Calculated properties

[r²SCAN] ordered Mg0.8Cd0.2S in Cmc2_1: bulk elastic modulus = 60 GPa
[r2SCAN, at 300 K with vibrations] elpasolite Cs2KCrF6: equilibrium volume at 300 K (r2SCAN + phonons) = 18.64 Å³ per atom [measured: volume 18.25 Å³/atom (diffraction)]
[r²SCAN] ruthenium iridium beryllium silicide RuIr3BeSi2 in Pnma: mean atomic volume = 12.5 Å³ per atom
[the Boltzmann equation for a metal (r2SCAN, scaled by Ziman's formula, with PBEsol's spin-orbit correction)] PtCuBe2 in Fm-3m, spin-orbit: if heavy: phonon contribution to the resistivity at 77 K from Ziman's formula with the r2SCAN functional and any spin-orbit coupling (SOC) correction = 1.39 μΩ·cm